Computed values

Within r²SCAN with spin-orbit coupling, Pb2TlSe2F (space group P3m1, no. 156) is found to have a band gap with spin-orbit coupling in r2SCAN of 0.30 eV.

Cs2PoO3 (space group P6_3, no. 173) was studied in r²SCAN with spin-orbit coupling, where its band gap with spin-orbit coupling in r2SCAN equals 3.80 eV.

Within r²SCAN with spin-orbit coupling, Pt4Se2SCl2 (space group I-4m2) is found to have a band gap with spin-orbit coupling in r2SCAN of 0.65 eV.

spinel Sc2ZnS4 was studied in r²SCAN with spin-orbit coupling, where its band gap with spin-orbit coupling in r2SCAN equals 0.93 eV. As measured, Sc2ZnS4 (Fd-3m) has an optical gap of 2.1 eV (at 300 K, by optical measurement).